Calculated properties

When YIn (Cmcm, orthorhombic) is calculated with r2SCAN, the calculated density is 5.97 g/cm³, the energy above the convex hull of competing phases is -16 meV per atom, the cohesion energy is 3.88 eV atom⁻¹ and the D(E$_F$) is 0.62 per eV per atom. We ran r2SCAN, with independent particles on NiCu$_3$ (Pm$\bar{3}$m, cubic) and found that its k (film, λ = 365 nm) is 2.61 and its n (film, λ = 365 nm) is 1.55. We ran r2SCAN+rVV10 on potassium tetraselenoantimonate (K$_3$SbSe$_4$) (R3c, rhombohedral) and found that its r2SCAN Boltzmann-transport lattice thermal conductivity κ$_l$ along the best-conducting direction at 300 K is 0.35 W m⁻¹ K⁻¹. We ran HSE06 on Li$_2$GeTe$_3$ (Cmc2$_1$, orthorhombic) and found that its calculated electronic band gap is 1.50 eV. When Ti$_6$ON$_2$(2$\bar{1}$$\bar{1}$1) (P$\bar{3}$1m, trigonal) is calculated with r2SCAN, the surface energy σ is 1.88 J/m². We ran HSE06 on Mg2InSbN4 (Pmn21) and found that its lattice contribution to the a-axis thermal conductivity at 300 K (HSE06 + BTE) is 62.55 W m⁻¹ K⁻¹, its lattice thermal conductivity along the b axis at 300 K from the Boltzmann transport equation with HSE06 is 39.10 W m⁻¹ K⁻¹, its phonon thermal conductivity along c at 300 K from Boltzmann transport calculations with the HSE06 hybrid functional is 49.84 W m⁻¹ K⁻¹, its phonon MFP at 50% of cumulative κ$_L$ at 300 K from the HSE06 Boltzmann transport equation is 302.2 nm, its average lattice thermal conductivity without isotope scattering at 300 K from the Boltzmann transport equation using HSE06 is 51.83 W m⁻¹ K⁻¹ and its relative weight of four-phonon processes in the scattering of heat-conducting phonons at 300 K with the HSE06 hybrid functional is 3.18 %. When PtGeTe (P2$_1$3, cubic) is calculated with r2SCAN+rVV10, the aa component of the lattice thermal conductivity tensor at 300 K (BTE with r2SCAN force constants) is 16.50 W m⁻¹ K⁻¹, the κ$_L$ along b at 300 K (r2SCAN, phonon BTE) is 16.50 W m⁻¹ K⁻¹, the r2SCAN BTE lattice thermal conductivity along c at 300 K is 16.50 W m⁻¹ K⁻¹, the phonon mean-free-path at a normalised accumulated thermal conductivity of 0.5 at 300 K (Peierls–Boltzmann equation, r²SCAN) is 108.1 nm, the isotope-pure κ$_{ph}$ at T = 300 K, averaged over directions (BTE, r2SCAN) is 16.95 W m⁻¹ K⁻¹ and the Γ$_{4ph}$/Γ$_{total}$ of heat-carrying phonons at 300 K (r2SCAN, BTE) is 2.6 %. When Y2GeI2 (R-3m) is calculated with HSE06+D3, the calculated direct gap E$_g$^dir is 0.94 eV, the calculated SOC-corrected band gap is 0.34 eV, the calculated density is 5.44 g/cm³ and the energy above the convex hull of competing phases is -49 meV per atom. When Cu$_2$ZnSiSe$_2$S$_2$(100) (C2, monoclinic) is calculated with r2SCAN, the ionisation energy is 4.87 eV. We ran r2SCAN+DMFT at 600 K with a fixed double counting on Fe$_6$CoGe (R$\bar{3}$m, rhombohedral) and found that its resistivity change with the assumed scattering rate scaled by 0.1 is 4 %, its paramagnetic-state power factor at 600 K from dynamical mean-field theory is 0.0 μW/(cm K²) and its electronic thermal conductivity κ$_e$ in the paramagnetic state at 600 K from DMFT is 12.7 W m⁻¹ K⁻¹. When W2B (I4/m) (spin-orbit: if heavy) is calculated with the bands' velocities (r2SCAN, with PBEsol's spin-orbit correction), the unscreened free-carrier plasma energy (r2SCAN meta-GGA, any SOC correction included) is 4.91 eV. When scheelite lithium yttrium tetrafluoride is calculated with r2SCAN, the Debye sound velocity is 3.23 km/s, the max. P-wave velocity V$_P$ over all directions is 6.54 km/s, the minimum sound velocity over all directions is 1.93 km/s, the polycrystalline specific acoustic impedance ρv_L is 23.0 MRayl and the Cahill–Watson–Pohl κ$_L$,min at T = 300 K is 1.06 W m⁻¹ K⁻¹. We ran PBEsol on Ca3Ag6In5 (Immm) and found that its electron-phonon-coupling-weighted log-average phonon energy is 6.6 meV, its London magnetic penetration depth of the defect-free crystal is 56 nm, its ξ$_{clean}$ is 1043 nm and its twice the first moment of the Eliashberg function α²F(ω) is 53 meV². When La$_5$O$_2$NS$_4$ (C2/m, monoclinic) is calculated with HSE06+D3, the E$_{form}$ is -2.79 eV atom⁻¹. When Pa$_3$Ni$_4$Si$_4$ (Immm, orthorhombic) is calculated with Meep, on r2SCAN, the dense-line contrast of the mask is 96.3 % and the best focus (BF) difference between two pitches on the photomask is 5.4 nm. We ran r2SCAN, harmonic on CuSbSe (Pmn2$_1$, orthorhombic) and found that its min. optical phonon freq. at Γ (DFT-r2SCAN, neg. if imag.) is 61 cm^-1, its frequency of the top phonon branch at Γ at the r2SCAN level, ignoring LO-TO splitting is 197 cm^-1, its DFT (r2SCAN) frequency of the lowest-lying period-doubling lattice mode (imaginary taken as negative) is 39 cm^-1, its phonon ω$_{min}$ (r2SCAN, negative if imaginary, else 0) is 0 cm^-1, its upper limit of the r2SCAN phonon spectrum is 197 cm^-1 and its r2SCAN phonon frequency averaged over all modes is 122 cm^-1. When L10 MnGa (P4/mmm, tetragonal) is calculated with r2SCAN, the shear modulus is 67 GPa and the tensile modulus is 165 GPa. We ran r2SCAN on NbCuSi (P4/nmm, tetragonal) and found that its magnetic moment per atom is 0.00 μB/atom. We ran r2SCAN on Ru$_6$Al$_5$As (Immm, orthorhombic) and found that its phonon-limited resistivity at 300 K along the most conductive direction (r2SCAN, with any spin-orbit correction) is 8.93 μΩ cm. When TiIr$_3$Al$_2$ (P4/mmm, tetragonal) is calculated with r2SCAN, the width of the photon-energy range with indefinite permittivity is 0.00 eV, the C*$_{ab}$ is 4, the lightness L* is 75, the CIELAB red–green component is 3, the CIELAB b* is 3 and the lowest principal plasma energy is 5.21 eV. When TaGa3 (I4/mmm) is calculated with vdW-DF-cx, the volume is 15.5 A^3/atom. Experimentally, TaGa3 (I4/mmm) has a volume of 16.05 Å³/atom (diffraction). When Ca2CoO6Ta (No. 11) is calculated with r2SCAN, the compression modulus is 171 GPa. We ran strained cells' stresses (r2SCAN+rVV10) on 1T-stannic selenide (temperature: 600, carriers: holes, doping: 19) and found that its AMSET input longitudinal modulus is 59 GPa. We ran full matrix elements in PBEsol, on HSE06's bands on CdAlAsSe (R3m, rhombohedral) (carriers: electrons) and found that its μ$_n$ computed using full matrix elements is 1300 cm²/(V s). When Hf3Si2 (P4/mbm) is calculated with r2SCAN, intrinsic part, bands filled at 300 K, the spin Hall conductivity (r2SCAN) is -300 ħ/e S/cm. We ran r2SCAN on CuAlGeS$_4$ (I$\bar{4}$, tetragonal) and found that its volume is 20.4 A^3/atom. When SrAu$_2$Sb$_2$ (P2$_1$/m, monoclinic) is calculated with linear response in r2SCAN, the e-ph coupling parameter λ from the r²SCAN meta-GGA is 0.66. We ran r2SCAN on Ca$_3$SnTe$_4$(01$\bar{1}$5) (R$\bar{3}$m, rhombohedral) and found that its surface energy σ is 0.35 J/m². When CaCu$_2$Si$_2$(101) (I4/mmm, tetragonal) is calculated with r2SCAN, the work function is 2.71 eV. We ran r2SCAN+rVV10 on HgZnSe$_2$ (I$\bar{4}$2d, tetragonal) and found that its pressure derivative of the average refractive index (dn/dP) is -20.05 10⁻³ per GPa, its largest stress-optical coefficient is 24.19 per TPa, its maximum acousto-optical figure of merit n⁶p²/(ρv³) for longitudinal sound waves is 42.92 10⁻¹⁵ s³/kg and its largest Brillouin scattering figure of merit n⁷p²/ρv is 1030.8 10⁻⁹ m² s/kg. We ran r2SCAN+rVV10 on KBaPSe$_4$(101) (Pnma, orthorhombic) and found that its surface energy σ is 0.28 J/m². When Ba$_4$Au$_2$O$_7$ (P2$_1$/c, monoclinic) is calculated with phonons at Γ and the response to a field (r2SCAN+U), the effective polar optical phonon energy ħω_po is 25 meV.